Simulation summary

Crystal & Symmetry & Case & Functional & Remark & Result & experiment \\
\hline
Ca₃In₂O₆ & I4/mmm & - & r²SCAN & - & mean electron mass 0.34 electron masses & - \\
CdZnSSe & Pmm2 & +2.4% equibiaxial strain in (001) & PBEsol on HSE06 bands + SOC & - & electron mobility at 300 K (mean over directions) 497.9 cm²/(V s); electron mobility at 300 K (in the strained plane, on average) 502.2 cm²/(V s); electron mobility at 300 K (normal to the strained plane) 489.1 cm²/(V s); hole mobility at 300 K (mean over directions) 53.11 cm²/(V s); hole mobility at 300 K (in the strained plane, on average) 60.79 cm²/(V s); hole mobility at 300 K (normal to the strained plane) 37.75 cm²/(V s) & - \\
HgO & P3221 & - & LDA & without LO-TO splitting & top optical phonon 559 cm⁻¹ & - \\
Al3As2Sb & Imm2 & - & PET-MAD-S 1.6 (machine-learned potential) & - & volume 25.0 Å³ per atom & - \\
Mg₂ZnO₃ & P4/nmm & uniaxially strained by +1.5% along [100] & HSE & - & computed smallest direct gap 4.847 eV & - \\
RbZnScBr6 & P312 & - & PET-OMAD-S (machine-learned potential) & - & energy of formation -1.56 eV per atom & - \\
MnNiCu₂ & I4/mmm & constrained to the MnPtCu₂ lattice & GGA-PBEsol & without LO-TO splitting & top optical phonon 222 cm⁻¹ & - \\
Au2InAlS2Se2 & P1 & - & GGA-PBEsol & - & volume 23.1 Å³ per atom & - \\
Cd₃Ag₃Al₂ & P-62m & - & LDA & doubtful: it includes the strain energy of another functional's geometry & energy of formation 0.07 eV per atom & - \\
VSe₂ & R3m & 1 GPa & rVV10 & - & density of states within about 0.2 eV of the Fermi level 0.420 states/eV per atom; mean Fermi velocity 1.675 10⁵ m/s; spin polarisation near the Fermi level -62.54 %; largest spin moment on one atom 0.896 μB & - \\
LaCo & Cmcm & - & GGA-PBEsol & - & density of states within about 0.4 eV of the Fermi level 0.821 states/eV per atom; spin polarisation near the Fermi level -4.04 %; largest spin moment on one atom 0.680 μB & - \\
MnIrTe & F-43m & - & LDA & - & energy of formation 0.15 eV per atom & - \\
PtNi₃O₆ & R3 & +1% equibiaxial strain in (0001) & GGA-PBEsol & without LO-TO splitting & top optical phonon 595 cm⁻¹ & - \\
Sc₂SeP & R-3m & - & GGA-PBEsol & without LO-TO splitting & top optical phonon 349 cm⁻¹ & - \\
Co3N & P6322 & - & r²SCAN+rVV10 & - & net moment 0.92 μB per atom & - \\
LaMg & Cmcm & - & GGA-PBEsol & - & density of states within about 0.2 eV of the Fermi level 1.006 states/eV per atom; mean Fermi velocity 3.232 10⁵ m/s; Drude plasma energy (mean over directions) 3.700 eV; resistivity times mean free path, ρλ (mean over directions) 15.54 10⁻¹⁶ Ω m² & - \\
RuAl₄ & P-6m2 & constrained to the AgAl₄ lattice & r²SCAN & - & resistivity at 300 K 9.3 μΩ cm & - \\
GaAuBi₂ & R3m & 3 GPa & r²SCAN+D4 & - & volume 29.9 Å³ per atom & - \\
In₂AlGaS₄ & P1 & - & r²SCAN & - & hole mass (harmonic mean over directions) 0.371 m_e & - \\
Cu2InBSe4 & I-4 & - & TASK & - & computed band gap 1.39 eV & - \\
BaIrRhO6 & P312 & - & LDA & - & computed band gap 0.00 eV & - \\
Al₃N₂As & I-4m2 & constrained to the Ga₃N₂As lattice & GGA-PBEsol & doubtful & Drude plasma energy (mean over directions) 2.119 eV; Drude plasma energy (in the basal plane) 2.434 eV; resistivity times mean free path, ρλ (along c) 142.2 10⁻¹⁶ Ω m² & - \\
c-HfO₂ & - & - & GGA-PBEsol & - & volume 10.7 Å³ per atom & volume 11.15 Å³/atom (diffraction) \\
Cr4N & Cmmm & at 5 GPa & GGA-PBEsol & - & volume 10.0 Å³ per atom & - \\